DFT results

CdAg intermetallic (No. 164), (2+2) SL; PBE (remark: doubtful); density of states within about 0.4 eV of the Fermi level: 0.320 states/eV per atom
AlW2 (Fmmm); PBE; density of states within about 0.4 eV of the Fermi level: 0.506 states/eV per atom
FePtNi2 intermetallic (No. 10); LAK; density of states within about 0.4 eV of the Fermi level: 0.602 states/eV per atom; spin polarisation near the Fermi level: -58.41 %; largest spin moment on one atom: 3.275 μB
copper cobalt nickel germanide (CuCoNiGe2) (No. 6), (2+2) SL; PBE; density of states within about 0.4 eV of the Fermi level: 0.580 states/eV per atom
PbSiSn2 (No. 160); PBE+D3(BJ); density of states within about 0.4 eV of the Fermi level: 0.186 states/eV per atom
Ni2MnIn intermetallic (No. 225); LAK; density of states within about 0.4 eV of the Fermi level: 0.537 states/eV per atom; spin polarisation near the Fermi level: -43.42 %; largest spin moment on one atom: 3.868 μB [observed: ordered moment = 3.7 μB (for Mn, 15 K, XMCD)]
Pd; r2SCAN+rVV10 (remark: doubtful); density of states within about 0.4 eV of the Fermi level: 1.576 states/eV per atom
PdAuSn4Bi4 (P2221), 2 + 2 superlattice; SCAN; density of states within about 0.4 eV of the Fermi level: 0.449 states/eV per atom